Calculated properties

According to SevenNet-l3i5 (machine-learned potential), CaSc2SnO6 in R-3 has a formation energy of -2.8 eV per atom.
According to DFT-PBEsol, rocksalt YSe (under an applied pressure of 1.5 GPa) has a lattice constant a of 5.660 Å, a density of 6.149 g/cm³, a mean distance to the nearest neighbour of 2.830 Å, a shortest distance from Y to its first shell of neighbours of 2.830 Å, a longest distance from Y to its first shell of neighbours of 2.830 Å and a change in volume of -1.649 %. In the lab, YSe (Fm-3m) at ambient pressure shows a = 5.711 Å.
According to DFT-PBEsol, GaAlAs2 in P3m1 (-2% biaxial strain in the (0001) plane) has a lattice constant a of 3.931 Å, a lattice constant c of 6.664 Å, a density of 4.591 g/cm³, a mean distance to the nearest neighbour of 2.430 Å, a shortest distance from Ga to its first shell of neighbours of 2.433 Å and a longest distance from Ga to its first shell of neighbours of 2.463 Å.
According to DFT-r2SCAN, BP in P6_3/mmc, #194 (remark: doubtful: it includes the strain energy of another functional's geometry) has an energy relative to the zinc blende structure of 1360 meV/atom.
At the DFT-PBE level, P-AuBr (biaxially strained by +2.4% in the (001) plane) shows an electron effective mass of 0.95 electron masses.
According to PET-OMat-S (machine-learned potential), ScInGaN3 in Imm2, #44 has a bulk modulus of 137 GPa.
At the DFT-PBEsol level, stishovite (SiO2) in P4_2/mnm, #136 shows a calculated smallest direct gap of 5.354 eV. In experiments on it, the optical gap is 8.75 eV (single crystal, 290 K, optical absorption threshold).
According to DFT-r2SCAN, HfZrO4 in P-42_1m, #113 has a formation energy of -3.7 eV per atom.
According to SevenNet-l3i5 (machine-learned potential), Ga8P7As in R3, #146 (+2% (0001) biaxial strain, out-of-plane dimension fixed) has an energy relative to the unstrained cell of 7.713 meV/atom and a mean in-plane stress, positive in tension of 3.034 GPa.
At the DFT-PBEsol level, AlBN2 in R3m, #160 ([0001] axis strained uniaxially by +0.5%) shows a lowest optical phonon at the zone centre (negative if imaginary) of 300.9 cm⁻¹, a mean electronic relative permittivity of 4.897, a long-wavelength refractive index (mean over directions) of 2.213 and a birefringence (extraordinary less ordinary index) of -0.005.
According to DFT-PBEsol, Ba2ZrSnO6 in Fm-3m, #225 has a lowest optical phonon at the zone centre (negative if imaginary) of 17.61 cm⁻¹, a mean electronic relative permittivity of 4.648, a long-wavelength refractive index (mean over directions) of 2.156 and a birefringence (extraordinary less ordinary index) of 0.000.
According to DFT-PBEsol, TiAu3Al8 in C222 has a density of 6.812 g/cm³, a mean distance to the nearest neighbour of 2.689 Å, a lattice constant a of 5.314 Å, a lattice constant b of 9.126 Å, a lattice constant c of 8.592 Å and a mean distance from the Au site to its 10 nearest neighbours of 2.716 Å.
At the DFT-PBE level, cubic double perovskite Ba2FeMoO6 (under an applied pressure of 4.5 GPa) shows a lattice constant a of 8.049 Å, a density of 6.655 g/cm³, a mean distance to the nearest neighbour of 2.141 Å, a shortest distance from O to its first shell of neighbours of 1.950 Å, a longest distance from O to its first shell of neighbours of 2.075 Å and a change in volume of -3.004 %. Experimentally, Ba2FeMoO6 (Fm-3m) at ambient pressure has a = 8.075 Å (298 K).
At the DFT-r2SCAN level, H2TeO3 in P1, #1 shows a calculated smallest direct gap of 4.240 eV.
According to B3PW91, Sn3PbS4 in Pm-3m, #221 has a calculated band gap of 0.0 eV.
At the PBE+D4 level, 4H-SiC (under an applied pressure of 3 GPa) shows a calculated band gap of 2.4 eV. Measurements on SiC (4H polytype, P63mc) at ambient pressure find a band gap of 3.26 eV.
According to DFT-PBEsol, GaNbC2 in P63mc (remark: doubtful: the gap is so narrow that the bands may be inverted) has a hole mass (harmonic mean over directions) of 0.701 m_e.
According to RPBE, ZnO in F-43m, #216 (biaxially strained by +2% in the (111) plane) has a calculated smallest direct gap of 0.570 eV. Experimentally, unstrained ZnO (zinc blende, F-43m) has a band gap of 3.27 eV.
According to PET-MAD-S 1.6 (machine-learned potential), AlBP2 in R3m, #160 has a formation energy of -0.3 eV per atom.
At the DFT-r2SCAN level, InAlS3 in R-3, #148 shows a formation energy of -1.0 eV per atom.
At the WC level, diamond cubic Sn shows a density of states within about 0.2 eV of the Fermi level of 0.069 states/eV per atom.
At the GFN1-xTB (tight binding) level, a sheet of WMoS4 (-1% uniaxial strain in its plane, at right angles to a shortest lattice vector) shows an electron effective mass of 0.51 electron masses.
At the DFT-PBEsol level, CoNi3GeSi3 in Pm, #6 (under an applied pressure of 6 GPa) shows a lattice constant a of 5.155 Å, a lattice constant b of 3.221 Å, a lattice constant c of 5.622 Å, a density of 6.971 g/cm³, a mean distance to the nearest neighbour of 2.255 Å and a shortest distance from Ge to its first shell of neighbours of 2.292 Å.
According to DFT-PBE, CaGaSiH in P3m1 (remark: doubtful) has a mean distance to the nearest neighbour of 2.111 Å.
According to GW (G0W0@PBE), WN2 in Fd-3m (+4.5% uniaxial strain along [001]) has a calculated smallest direct gap of 0.739 eV.
According to PET-OMAD-S (machine-learned potential), K2CuSb in Cmcm, #63 (biaxially strained by -2% in the (001) plane) has a volume of 31 Å³ per atom.
According to PET-OMat-S+D3(BJ) (machine-learned potential), MoSTe in R3m, #160 (remark: without LO-TO splitting) has a highest zone-center phonon of 425 cm⁻¹.
At the SevenNet-0 (machine-learned potential) level, HfZr3O8 in I-42m, #121 (-3.6% (001) biaxial strain, out-of-plane dimension fixed) shows an energy relative to the unstrained cell of 50.41 meV/atom and a mean in-plane stress, positive in tension of -19.75 GPa.
At the CHGNet 0.3.0 (machine-learned potential) level, CoCuAl3 in P3m1, #156 (biaxially strained by -1% in the (11-20) plane) shows a volume of 14 Å³ per atom.
At the DFT-PBEsol level, delafossite AgInO2 in R-3m shows a calculated smallest direct gap of 1.011 eV. In the lab, it shows a smallest direct gap of 3.0 eV (3-layer polytype, powder, diffuse reflectance).
According to HSE06@PBE, LaLuY2O6 in P3m1, #156 (biaxially strained by -1.5% in the (0001) plane) has a calculated smallest direct gap of 6.209 eV.
At the DFT-PBE level, YScAl2N4 in Pmm2, #25 shows a formation energy of -1.3 eV per atom.